Computed values

According to DFT-r2SCAN, an Al4PAs2Sb(11-20) slab (#156) (slab thickness = 8.2 Å) has a surface energy per unit area of 0.65 J/m^2.
According to DFT-PBEsol, Bi3Y8SbS6 (#187) has an E_mix (ref. Y4Sb2S3 and Y4Bi2S3, both P-6m2) of 4.817 meV atom⁻¹.
As measured, bulk ThOS (P4/nmm) has a band gap of 2.22 eV (single crystal, single-crystal optical absorption). According to DFT-HSE06, a ThOS(100) slab (#129) (slab thickness = 3.9 Å) has a calculated Eg^dir of 4.653 eV.
At the DFT-PBEsol level, Pb2SiGeSn2 (P3m1) shows an atomic volume of 32.0 A^3/atom.
According to DFT-r2SCAN, YScInN3 (Imm2) has an atomic volume of 12.9 A^3/atom.
According to DFT-PBE, Ca3Li (#221) has a calculated bandgap of 0.00 eV.
According to DFT-PBEsol, the (100) surface of MnP-type CrP (Pnma) (5.3 Å film) (remark: doubtful) has a workfunction of 5.06 eV.
According to DFT-PBEsol, LiBS2 (#122) has an E_form of -0.85 eV atom⁻¹.
At the PBE+SOC level, a thin film exposing the (101) face of NiRu (~8 Å thick ({111} of the parent cubic lattice), outermost Ni replaced by Al) shows an electronic density of states near the Fermi level (within about 0.2 eV) of 1.240 states/eV per atom.
When bulk SnO2 (P42/mnm) is measured, the band gap is 3.6 eV (300 K, optical). At the HSE06@PBE level, a tetragonal rutile SnO2(110) slab (slab thickness = 13.5 Å) shows a calculated bandgap of 2.43 eV.
According to PET-OMAD-S (machine-learned potential), ordered NbAs0.75P0.25 (#8) has a lowest zone-centre optic mode frequency (negative when imaginary) of 120.8 cm⁻¹.
According to PET-OMAD-S (machine-learned potential), a Zr2HfN3(10-10) slab (#164) (slab thickness = 5.6 Å) has a surface energy per unit area of 2.85 J/m^2.
According to DFT-PBEsol, a Bi-I(11-20) slab (slab thickness = 13.6 Å) has an electronic density of states near the Fermi level (within about 0.2 eV) of 0.313 states/eV per atom.
According to DFT-PBEsol, a Pd_Ag center in GaAg2Li (#225) (1 in every 16 substituted) has an electronic density of states near the Fermi level (within about 0.4 eV) of 0.272 states/eV per atom.
At the optB88-vdW level, a MnP-type PtGe(001) slab (#62) (slab thickness = 15.2 Å) shows an electronic density of states near the Fermi level (within about 0.2 eV) of 0.358 states/eV per atom.
At the r2SCANh+D4 level, the (100) surface of α-CdSO4 (Pmn21) (13.0 Å film) shows an E_vac − E_VBM of 8.62 eV.
As measured, CuO (C2/c) has a volume of 10.13 Å³/atom (diffraction). According to DFT-PBE, CuO (#131) has an atomic volume of 11.2 A^3/atom.
According to MACE-MPA-0+D3(BJ) (machine-learned potential), Bi4PO4Cl (#12) has an E_form of -1.10 eV atom⁻¹.
At the PBE+D3(BJ) level, an atomically thin sheet of MoTaSe4 (#8) (thickness 1 layer) shows an electronic density of states near the Fermi level (within about 0.2 eV) of 0.609 states/eV per atom.
At the DFT-r2SCAN level, Ti5V3Si8 (Cmmm) shows an a-axis lattice constant of 8.456 Å, a b-axis length of 14.96 Å and a unit cell dimension c of 3.495 Å.
At the DFT-r2SCAN level, a neutral Se_S center in ordered HgS0.5Se0.5 (#115) (relative to the pure elements, supercell of 32 atoms) shows a defect formation energy of -0.10 eV.
At the DFT-PBE level, a Ga3As2P(100) slab (#119) (slab thickness = 4.0 Å) shows a surface energy per unit area of 0.47 J/m^2.
According to rSCAN, a Si_As center (site 1 of 3) in ordered GaP0.5As0.5 (#6) (1 in every 6 substituted) (remark: doubtful: it includes the strain energy of another functional's geometry) has a substitutional energy of 1.76 eV.
According to DFT (LDA), a sheet of Janus SnSSe (P3m1) (4 layers) (remark: doubtful) has an E_vac − E_CBM of 5.40 eV.
According to MACE-MPA-0+D3(BJ) (machine-learned potential), a neutral O vacancy (next to 1 As and 1 Si) in As2Si3O9 (P63/m) (28-atom cell, from the pure elements) has a defect formation energy of 4.65 eV.
According to DFT-PBE, a CdPtHf4(100) slab (#12) (slab thickness = 17.3 Å) has a mean NN distance of 2.875 Å, an extent of the slab's atomic coordinates along the surface normal of 15.35 Å and a minimum atomic pair distance r_min of 2.681 Å.
At the MACE-MPA-0 (machine-learned potential) level, an In2Ca(11-20) slab (#194) (slab thickness = 7.3 Å) shows a surface energy per unit area of 0.66 J/m^2.
According to DFT-PBEsol, Cd substituting for Al in rhombohedral BiAlO3 (R3c) (1 in 8) has an a-axis lattice constant of 5.449 Å, a unit cell dimension c of 13.41 Å, a ⟨d⟩ from the doped site to its 6 NNs of 2.223 Å and a ΔV/V (per-atom volumes) of 4.494 %.
According to revPBE, an ordered AgBr0.5I0.5(100) slab (#12) (slab thickness = 6.4 Å) (remark: doubtful: it includes the strain energy of another functional's geometry) has a surface energy per unit area of 0.09 J/m^2.
According to DFT-PBE, a Fe_Cu center in Al2CuNi (#8) (16.7% Fe doping) has an a-axis lattice constant of 8.885 Å, a b-axis length of 2.915 Å, a unit cell dimension c of 4.152 Å, a ⟨d⟩ from the doped site to its 13 NNs of 2.659 Å and a ΔV/V (per-atom volumes) of -0.588 %.
As measured, SnCd2O4 (Pbam) has a volume of 12.51 Å³/atom (diffraction). At the PET-OMAD-S (machine-learned potential) level, orthorhombic SnCd2O4 shows an atomic volume of 12.7 A^3/atom.
At the DFT-r2SCAN level, Te substituting for As (site 2 of 7) in In6Ga2PAs7 (Pm) (1 in 14) (remark: doubtful) shows a substitutional energy of 0.66 eV.